Calculated properties

Within r2SCAN, Cu<sub>3</sub>Sn [I4/mmm] is found to have a lattice parameter along the a axis of 3.856 Å, a c of 7.527 Å, a mass density of 9.178 g cm⁻³, an average nearest-neighbor distance of 2.694 Å and an average nearest-neighbor distance around Sn (CN = 12) of 2.705 Å. Experiment gives Cu3Sn (phase not stated) a density of 8.9 g/cm³ (298 K). Within HSE06, chalcopyrite CuBS<sub>2</sub> is found to have a mass density of 4.070 g cm⁻³, an average nearest-neighbor distance of 2.025 Å, a lattice parameter along the a axis of 5.026 Å, a c of 8.948 Å and an average nearest-neighbor distance around S (CN = 2) of 1.938 Å. Measurements on it find a = 5.044, c = 8.947 Å (powder X-ray diffraction). FeCoRuGe [R-3m] (2 + 2 superlattice) was studied in r2SCAN, where its mass density equals 9.586 g cm⁻³, its average nearest-neighbor distance equals 2.501 Å, its lattice parameter along the a axis equals 4.119 Å, its c equals 20.41 Å, its average nearest-neighbor distance around Co (CN = 8) equals 2.516 Å and its average nearest-neighbor distance around Ru (CN = 8) equals 2.548 Å. Ag2AlGaS4 [P2221] (2 + 2 superlattice) was studied in PET-OMAD-S+D3(BJ) (machine-learned potential), where its shear modulus (VRH average) equals 16.02 GPa, its aggregate Young's modulus Y (VRH) equals 44.91 GPa, its Poisson's ratio (Hill) equals 0.402, its longitudinal sound speed in the polycrystalline material equals 4.636 km s⁻¹, its transverse elastic wave velocity in the polycrystal equals 1.880 km s⁻¹ and its Debye temperature from elastic constants equals 232.8 K. Within WC, WNiRh [Amm2] (1 + 1 superlattice) (remark: doubtful: it includes the strain energy of another functional's geometry) is found to have a formation energy from the elements of -0.16 eV/atom. SrCdBiH [P4/nmm] was studied in PBEsol, where its onset energy of strong light absorption (abs. coeff. 10/μm) equals 1.440 eV, its R(589 nm) equals 48.30 %, its extinction coefficient κ (λ = 589 nm) equals 2.048, its refractive index at 193 nm equals 0.735 and its extinction coefficient κ (λ = 193 nm) equals 1.731. Within evGW@r²SCAN, Ag4SiGeS2Te4 [Cm] (1 + 1 superlattice) is found to have a calculated energy gap of 1.04 eV. TaNb<sub>3</sub>Co<sub>4</sub> [I4mm] was studied in HSE06, where its density of states within about 0.4 eV of the Fermi energy equals 0.770 states/eV per atom. Within PBEsol, GaBiAl<sub>2</sub>O<sub>6</sub> [R3] (periodic 2/2 multilayer) is found to have a formation energy from the elements of -2.29 eV/atom. Within r2SCAN, Cs<sub>2</sub>NiRhS<sub>4</sub> [P2/c] (periodic 2/2 multilayer) is found to have a density of states within about 0.4 eV of the Fermi energy of 0.281 states/eV per atom, a spin polarization near E<sub>F</sub> of 91.48 % and a largest single-site spin moment (m<sub>max</sub>) of 0.951 μB. LiLa2AuO2TeS [Pmm2] (1 + 1 superlattice) was studied in PBEsol, where its mass density equals 7.302 g cm⁻³, its average nearest-neighbor distance equals 2.469 Å, its lattice parameter along the a axis equals 4.085 Å, its b equals 4.130 Å, its c equals 9.078 Å and its average nearest-neighbor distance around Te (CN = 4) equals 2.790 Å. BaSr<sub>2</sub>TeS<sub>2</sub> [Cc] was studied in r2SCAN, where its hole eff. mass (directional harmonic avg.) equals 0.557 m_e. Within LAK, Hf<sub>2</sub>Zr<sub>2</sub>CN<sub>2</sub> [I-4m2] (periodic 1/1 multilayer) is found to have a density of states within about 0.4 eV of the Fermi energy of 0.493 states/eV per atom. A sheet of Po3Bi2 was studied in HSE06+D3, where its lattice parameter along the a axis equals 4.451 Å, its average nearest-neighbor distance equals 3.162 Å and its separation of the outermost nuclei along the surface normal equals 7.733 Å. La<sub>2</sub>Ni<sub>2</sub>SnSiN<sub>2</sub> [P2<sub>1</sub>/m] (periodic 2/2 multilayer) was studied in SevenNet-0 (machine-learned potential), where its average volume per atom equals 17.0 A^3/atom. Within PET-OMat-S (machine-learned potential), Mn2Fe4SnSi [P4/nmm] (2 + 2 superlattice) is found to have a bulk modulus of 151 GPa. W<sub>6</sub>SnPb [Pm-3] (periodic 1/1 multilayer) was studied in AM05, where its transverse elastic wave velocity in the polycrystal equals 2.461 km s⁻¹ and its Debye temperature from elastic constants equals 322.0 K. Ca2MgH6 [P-3m1] was studied in HSE06 (remark: doubtful), where its CBM effective mass equals 0.45 m_e. Within PBEsol, VMoB<sub>3</sub> [C2/m] (periodic 2/2 multilayer) is found to have an average volume per atom of 8.7 A^3/atom. K2AlRhSeS3 [Cm] (1 + 1 superlattice) was studied in PET-OMAD-S+D3(BJ) (machine-learned potential), where its formation energy from the elements equals -1.09 eV/atom. Within MACE-MPA-0 (machine-learned potential), Nb2C [P-3m1] is found to have an average volume per atom of 14.1 A^3/atom. HgP<sub>2</sub> [P6<sub>3</sub>/mmc] was studied in HSE06 (remark: doubtful), where its calculated energy gap equals 0.43 eV. Within MS2, trigonal barium silicide is found to have a calculated energy gap of 0.00 eV. Experiment gives BaSi2 (Pnma) a band gap of 1.24 eV (diffuse reflectance). Within PBEsol, LaAg2AlIn [P4/mmm] (2 + 2 superlattice) is found to have a formation energy from the elements of -0.33 eV/atom. L10 VPt was studied in SevenNet-l3i5 (machine-learned potential), where its formation energy from the elements equals -0.56 eV/atom. Hf<sub>2</sub>Nb<sub>2</sub>C<sub>2</sub>SeS [P-6m2] (periodic 1/1 multilayer) was studied in PET-OMAD-S (machine-learned potential), where its elastic constant C<sub>44</sub> equals 132.3 GPa, its maximum phonon frequency at Γ (simulation cell) equals 609.6 cm⁻¹, its Poisson's ratio (Hill) equals 0.254, its longitudinal sound speed in the polycrystalline material equals 5.680 km s⁻¹, its transverse elastic wave velocity in the polycrystal equals 3.260 km s⁻¹ and its Debye temperature from elastic constants equals 443.5 K. BaMgPH [P3m1] was studied in HSE06, where its hole eff. mass (directional harmonic avg.) equals 0.589 m_e. HfZrNi<sub>2</sub>Ge<sub>4</sub> [P4mm] was studied in HSE06, where its calculated energy gap equals 0.00 eV. Within PBEsol, SrPdAu<sub>4</sub> [P-6m2] is found to have a formation energy from the elements of -0.48 eV/atom. Within PBEsol+D3, Ag<sub>2</sub>AlGaO<sub>4</sub> [P-6m2] (periodic 2/2 multilayer) is found to have an average volume per atom of 11.4 A^3/atom. Within SevenNet-0 (machine-learned potential), β-zinc molybdenum oxide is found to have an average volume per atom of 11.5 A^3/atom. When ZnMoO4 (P-1) is measured, the volume is 14.27 Å³/atom (diffraction). FeCoNi<sub>2</sub> [P4/mmm] was studied in RPA@PBEsol (remark: doubtful: it includes the strain energy of another functional's geometry), where its formation energy from the elements equals -0.07 eV/atom.